Computed values

formula; symmetry; case; theory; result; experiment
In₂SbBi; No. 122; -; DFT (PBEsol); bulk modulus 39 GPa; -
Sc₂Lu₂N₂O₃; No. 8; -; r2SCAN+D3(BJ)-ATM; electron effective mass 1.01 m_e; -
Ta₄Sr₂Ca₅BaO₁₈; No. 174; -; DFT (PBEsol); formation energy -3.1 eV/atom; -
W₂ZrTiN₄; No. 38; lattice fixed to that of TiNbW₂N₄; r2SCAN+SOC; density of states within about 0.2 eV of the Fermi level 0.142 states/eV per atom; -
Ba₂N₂Cl; No. 15; -; HISS; volume 23 Å³/atom; -
Al₄RhCaSi₂; No. 123; -; r2SCAN meta-GGA; "density of states within about 0.2 eV of the Fermi level 0.180 states/eV per atom; shear modulus (Hill average) 60.70 GPa; Young's modulus (Hill average) 151.1 GPa; elastic constant C11 176.4 GPa; elastic constant C12 52.87 GPa; elastic constant C13 61.90 GPa"; -
Ni₂AuAgSr₂Si₄; No. 21; -; DFT (PBEsol); volume 18 Å³/atom; -
TaCsO₃; No. 65; -; DFT (PBEsol); formation energy -2.6 eV/atom; -
SnZnAg₂S₄; No. 7; (001) plane strained biaxially by -0.75%; HSE06 hybrid DFT; calculated band gap 1.8 eV; -
Hf3N4; C2/m; -0.75% biaxial strain in the (001) plane; r2SCAN meta-GGA; lowest optical phonon at the zone centre (negative if imaginary) 90.96 cm⁻¹; -
Al₂Ga₂In₃N₇; No. 119; -; DFT-LDA; volume 13 Å³/atom; -
TaZr₂CN; No. 5; -; HSE06 hybrid DFT; calculated band gap 0.0 eV; -
GaCuZr; No. 187; -; r2SCAN meta-GGA; "density of states within about 0.4 eV of the Fermi level 0.400 states/eV per atom; Drude plasma energy (mean over directions) 2.513 eV; Drude plasma energy (in the basal plane) 2.796 eV; Drude plasma energy (along c) 1.817 eV; resistivity times mean free path, ρλ (mean over directions) 34.96 10⁻¹⁶ Ω m²; resistivity times mean free path, ρλ (in the basal plane) 29.60 10⁻¹⁶ Ω m²"; -
ScCd3AlO6; R3m; at 12 GPa; GW (G0W0 from PBEsol); calculated smallest direct gap 1.875 eV; -
hcp Ga; P63/mmc; -; DFT-LDA; volume 17 Å³/atom; Ga (Cmcm): volume = 18.63 Å³/atom (220 K, diffraction)
TiSiC₂; No. 160; (0001) plane strained biaxially by +2%; r2SCAN meta-GGA; "lattice constant a 3.247 Å; lattice constant c 31.65 Å; density 3.446 g/cm³; mean distance to the nearest neighbour 1.946 Å; shortest distance from Si to its first shell of neighbours 1.882 Å; longest distance from Si to its first shell of neighbours 1.970 Å"; -